Simulation summary

With DFT (PBEsol), we obtain for MnZn2WO6 (space group R3) (remark: not the ground state; doubtful) a theoretical maximum bandgap in the neighbourhood of the Fermi energy of 0.726 eV.

With HSE06 hybrid DFT, we obtain for Cu6TaVTe8 (space group P-4m2) a theoretical maximum bandgap in the neighbourhood of the Fermi energy of 1.433 eV and a theoretical highest occupied to lowest unoccupied eigenvalue gap of 1.433 eV.

Calculations on Cd3Hg3Zn2Se8 (space group Cmm2) with GW (G0W0@r²SCAN) yield a theoretical maximum bandgap in the neighbourhood of the Fermi energy of 0.597 eV and a theoretical highest occupied to lowest unoccupied eigenvalue gap of 0.597 eV.

With r2SCAN meta-GGA, we obtain for Ge3Si (space group P3m1) a theoretical maximum bandgap in the neighbourhood of the Fermi energy of 0.385 eV and a theoretical highest occupied to lowest unoccupied eigenvalue gap of 0.385 eV.

With DFT-LDA, we obtain for a neutral Al vacancy (site 1 of 2) in Ga2AlAs3 (space group R3) (48-atom cell) a theoretical maximum bandgap in the neighbourhood of the Fermi energy of 0.444 eV and a theoretical highest occupied to lowest unoccupied eigenvalue gap of 0.000 eV.

Calculations on K2H2FeOF5 (space group C2/c) with HSE06 hybrid DFT yield a theoretical maximum bandgap in the neighbourhood of the Fermi energy of 5.056 eV, a theoretical highest occupied to lowest unoccupied eigenvalue gap of 5.056 eV and a largest local magnetic moment (spin contribution) of 4.243 μ_B.

Calculations on In2AlBP4 (space group Amm2) with B3LYP yield a theoretical maximum bandgap in the neighbourhood of the Fermi energy of 1.409 eV and a theoretical highest occupied to lowest unoccupied eigenvalue gap of 1.409 eV.

With GFN1-xTB (tight binding), we obtain for c-TiS2 a theoretical maximum bandgap in the neighbourhood of the Fermi energy of 0.272 eV and a theoretical highest occupied to lowest unoccupied eigenvalue gap of 0.272 eV. As measured, TiS2 (P-3m1) has a band gap of 0.3 eV (give or take 0.1, an indirect gap, at an unstated temperature, by angle-resolved photoemission, on a nearly stoichiometric sample).

Calculations on a neutral Sb-on-P antisite (Sb_{P}) (site 2 of 3) in In7P3As3Sb (space group Imm2) (cell size N_atoms = 28) with r²SCAN0 yield a theoretical maximum bandgap in the neighbourhood of the Fermi energy of 1.278 eV and a theoretical highest occupied to lowest unoccupied eigenvalue gap of 1.278 eV.

With r²SCAN+rVV10, we obtain for a Pt dopant on an Al site (Pt_{Al}) in ZnAl2O4 spinel (space group Fd-3m) (1 in every 8 substituted) (remark: doubtful) a theoretical maximum bandgap in the neighbourhood of the Fermi energy of 1.459 eV.

With r²SCAN+D4, we obtain for CdZnIn4O8 (space group R3m) a theoretical maximum bandgap in the neighbourhood of the Fermi energy of 0.999 eV and a theoretical highest occupied to lowest unoccupied eigenvalue gap of 0.999 eV.

With r²SCAN+D3(BJ)-ATM, we obtain for Rb2P3 (space group Fmmm) a theoretical maximum bandgap in the neighbourhood of the Fermi energy of 0.990 eV and a theoretical highest occupied to lowest unoccupied eigenvalue gap of 0.990 eV.

With HISS, we obtain for an Al dopant on a Mo site (Al_{Mo}) in scheelite-type CaMoO4 (space group I41/a) (with 12.5% aluminum) (remark: doubtful) a theoretical maximum bandgap in the neighbourhood of the Fermi energy of 2.031 eV. When undoped CaMoO4 (I41/a) is measured, the band gap is 4.76 eV (single crystal, optical absorption edge).

With HSE06 hybrid DFT, we obtain for a neutral N monovacancy (V_{N}) (site 3 of 3) in ScInGaN3 (space group C2) (cell size N_atoms = 36) a theoretical maximum bandgap in the neighbourhood of the Fermi energy of 1.529 eV and a theoretical highest occupied to lowest unoccupied eigenvalue gap of 0.000 eV.

Calculations on KGeH3 (space group Pm) with r2SCAN meta-GGA yield a theoretical maximum bandgap in the neighbourhood of the Fermi energy of 3.171 eV and a theoretical highest occupied to lowest unoccupied eigenvalue gap of 3.171 eV.

With DD-PBE0, we obtain for cubic In2O3 a theoretical maximum bandgap in the neighbourhood of the Fermi energy of 3.123 eV and a theoretical highest occupied to lowest unoccupied eigenvalue gap of 3.123 eV. Experimentally, it has a band gap of 2.9 eV (cubic bixbyite).

With r2SCAN meta-GGA, we obtain for MgCd3Sn2O8 (space group Imm2) a theoretical maximum bandgap in the neighbourhood of the Fermi energy of 1.300 eV and a theoretical highest occupied to lowest unoccupied eigenvalue gap of 1.300 eV.

Calculations on P substituting for S in Cd4MnS4Se (space group I-4) (25% P) with DD-r²SCANH yield a theoretical maximum bandgap in the neighbourhood of the Fermi energy of 0.667 eV, a total spin magnetic moment of the cell of 4 μ_B and a largest local magnetic moment (spin contribution) of 4.143 μ_B.

Calculations on GaAl3N2P2 (space group Cm) with HSE06 hybrid DFT yield a theoretical maximum bandgap in the neighbourhood of the Fermi energy of 0.224 eV and a theoretical highest occupied to lowest unoccupied eigenvalue gap of 0.224 eV.

With SCAN0, we obtain for neutral interstitial S (S_{i}) in CaSO4 (space group P6422) (cell size N_atoms = 54) a theoretical maximum bandgap in the neighbourhood of the Fermi energy of 5.552 eV and a theoretical highest occupied to lowest unoccupied eigenvalue gap of 5.552 eV.

Calculations on a neutral Tl monovacancy (V_{Tl}) (4-fold site) in Tl2SnO3 (space group Pnma) (cell size N_atoms = 48) with HSE06 hybrid DFT yield a theoretical maximum bandgap in the neighbourhood of the Fermi energy of 1.592 eV and a theoretical highest occupied to lowest unoccupied eigenvalue gap of 0.000 eV.

Calculations on a neutral S monovacancy (V_{S}) in Se2S (space group P21) (cell size N_atoms = 48) with r²SCAN+D3(BJ) yield a theoretical maximum bandgap in the neighbourhood of the Fermi energy of 0.896 eV and a theoretical highest occupied to lowest unoccupied eigenvalue gap of 0.896 eV.

With HSE06 hybrid DFT, we obtain for a neutral Ag-on-Rh antisite in AgRhF4 (space group P21/c) (24-atom cell) a theoretical maximum bandgap in the neighbourhood of the Fermi energy of 1.513 eV, a theoretical highest occupied to lowest unoccupied eigenvalue gap of 0.000 eV, a total spin magnetic moment of the cell of 2 μ_B and a largest local magnetic moment (spin contribution) of 0.564 μ_B.

Calculations on a N dopant on an O site (N_{O}) (site 1 of 3) in CdGa2O4 (space group Ama2) (1 in every 24 substituted) with HSE06 hybrid DFT yield a theoretical maximum bandgap in the neighbourhood of the Fermi energy of 2.244 eV, a theoretical highest occupied to lowest unoccupied eigenvalue gap of 2.244 eV, a total spin magnetic moment of the cell of 1 μ_B and a largest local magnetic moment (spin contribution) of 0.636 μ_B. In experiments on undoped CdGa2O4 (Fd-3m), the band gap is 3.5 eV (powder, diffuse reflectance).